Simulation summary

ordered Cd<sub>0.5</sub>Hg<sub>0.5</sub>S (R3m)
functional: PBEsol
mean atomic volume: 25 Å³/atom

Mo-Fe-Co-Ni compound Mo<sub>2</sub>Fe<sub>3</sub>Co<sub>2</sub>Ni<sub>3</sub> (Pm), superlattice period 1 + 1
functional: r2SCAN
remark: doubtful
mean atomic volume: 12 Å³/atom

Hg5ZnSeSTe4 (P3m1), 2 + 2 superlattice
functional: r2SCAN
mean atomic volume: 32 Å³/atom

Hf-Pt-Ni compound HfPtNi<sub>4</sub> (F-43m)
functional: SevenNet-0 (machine-learned potential)
mean atomic volume: 13 Å³/atom

Hf<sub>4</sub>C<sub>2</sub>TeSe (R3m), superlattice period 1 + 1
functional: HSE03
mean atomic volume: 17 Å³/atom

AgCu<sub>2</sub>Br<sub>4</sub> (silver copper bromide) (P-42m)
functional: GFN1-xTB (tight binding)
mean atomic volume: 29 Å³/atom

ordered Sr<sub>0.5</sub>Ca<sub>0.5</sub>F<sub>2</sub> (P4/mmm), superlattice period 1 + 1
functional: LDA
mean atomic volume: 14 Å³/atom

Nb-Al-Co compound NbAlCo<sub>4</sub> (F-43m), superlattice period 1 + 1
functional: PET-OMat-S (machine-learned potential)
mean atomic volume: 12 Å³/atom

W-Ir-Pt-Ag compound W<sub>4</sub>Ir<sub>2</sub>PtAg (Pmm2)
functional: SevenNet-0 (machine-learned potential)
mean atomic volume: 16 Å³/atom

Fe-Co-Al-Ga compound Fe<sub>2</sub>CoAl<sub>2</sub>Ga<sub>2</sub> (Fmmm), superlattice period 1 + 1
functional: r2SCAN
mean atomic volume: 13 Å³/atom

Ti-Cu compound Ti<sub>2</sub>Cu<sub>3</sub> (P4/nmm)
functional: PBEsol
mean atomic volume: 13 Å³/atom
lab value: volume 13.67 Å³/atom (diffraction)

ordered Zr<sub>0.5</sub>Ti<sub>0.5</sub>O<sub>2</sub> (Pmn2<sub>1</sub>), superlattice period 2 + 2
functional: r2SCAN
mean atomic volume: 13 Å³/atom